First-principles data

* C₆H₃Cl₃ (C2/c, monoclinic), -0.8% (001) biaxial strain: PBEsol+D3(BJ) hole conductivity effective mass (directional harmonic mean) 2.157 mₑ
* aluminium selenide (Al₂Se₃) (I4₁md, tetragonal): DFT (PBEsol) cell volume per atom 27.2 Å^3/atom [measured: Al2Se3 (Cc): volume 24.63 Å³/atom (diffraction)]
* RbCrSe2 (R-3m), on the lattice of CsCrSe2: PBEsol+SOC maximum site-projected spin moment 3.026 μB, maximum magnitude of the site-projected orbital moment 0.002 μB
* SnC (R3m): LAK conduction-band effective mass 0.12 mₑ
* SrCa3Po4 (Pm-3m): PET-MAD-S 1.6 (machine-learned potential) cell volume per atom 35.9 Å^3/atom
* Ga5AlN2P4 (P3m1): PET-MAD-S 1.6 (machine-learned potential) G_Hill 59.01 GPa, Young's modulus E in the Hill approximation 148.2 GPa, elastic tensor component C11 179.2 GPa, elastic tensor component C12 63.41 GPa, elastic tensor component C13 49.05 GPa, elastic tensor component C33 230.2 GPa
* Au₄AgSn (Cmmm, orthorhombic): SG4 average DOS within approximately ±0.2 eV of the Fermi level 0.291 states/eV per atom
* Ca₆MoW₃O₁₈ (R3, rhombohedral): r2SCAN meta-GGA theoretical E_g^dir 3.433 eV
* Cs₂KVBr₆ (Fm3̄m, cubic), ferromagnetic (111) planes stacked antiferromagnetically: r2SCAN meta-GGA mass density 3.835 g/cm3, mean distance to the closest neighbouring atom 2.894 Å
* ZrSnO₄ (Pmm2, orthorhombic): r2SCAN meta-GGA cell volume per atom 12.6 Å^3/atom
* YRh₃B₂ (P6/mmm, hexagonal): HSE06 hybrid DFT ΔH_f -0.92 eV atom⁻¹
* BaSi₇P₁₀ (P1, triclinic): HSE06 hybrid DFT theoretical band gap E_g 1.38 eV
* CoCu₅ (P2/m, monoclinic): SevenNet-l3i5 (machine-learned potential) ΔH_f 0.05 eV atom⁻¹
* HfSiGe₂O₈ (P1̄, triclinic), P1̄ ordering, 67% unlike pairs: MACE-MPA-0 (machine-learned potential) cell volume per atom 9.9 Å^3/atom
* YbPt (Pm3̄m, cubic), +1.2% (111) biaxial strain: r2SCAN meta-GGA mass density 14.83 g/cm3
* TiTaMoIr (F4̄3m, cubic): DFT (PBEsol) lowest zone-center optical phonon frequency (negative if imaginary) 162.2 cm⁻¹
* rock-salt tantalum monocarbide, -2.4% (111) biaxial strain: rev-vdW-DF2 average DOS within approximately ±0.2 eV of the Fermi level 0.294 states/eV per atom, avg. Fermi velocity v_F 10.01 10⁵ m/s, E(ε) − E(0) 27.46 meV atom⁻¹, average in-plane normal stress (+ tensile, − compressive) -17.14 GPa
* V4Fe2NiPtSn4 (I-4), on the lattice of Nb4Fe2NiPtSn4: MACE-MPA-0 (machine-learned potential) bulk elastic modulus 93 GPa
* LiLuRhSb (F4̄3m, cubic), with the lattice vectors of LiScRhSb: HSE06 hybrid DFT theoretical band gap E_g 1.14 eV
* Zr₄C₃P (R3̄m, rhombohedral): DFT-LDA average DOS within approximately ±0.2 eV of the Fermi level 0.173 states/eV per atom
* Y₄Rh₂Co₂BC (I4/mmm, tetragonal), ε_[001] = -0.5%, uniaxial: DFT (PBEsol) mean transverse strain ε_trans 0.112 %
* TiMoNiRu₅ (Pmm2, orthorhombic): PET-OMat-S (machine-learned potential) lowest zone-center optical phonon frequency (negative if imaginary) 107.5 cm⁻¹
* PdNi₃Au₃In₃ (P3m1, trigonal), -2.4% (0001) biaxial strain: AM05 average DOS within approximately ±0.2 eV of the Fermi level 0.527 states/eV per atom
* Ni₇Ge₃Si (P6̄m2, hexagonal): DFT (PBEsol) length of lattice vector a 3.900 Å, c lattice constant 9.817 Å, mass density 8.433 g/cm3, mean distance to the closest neighbouring atom 2.332 Å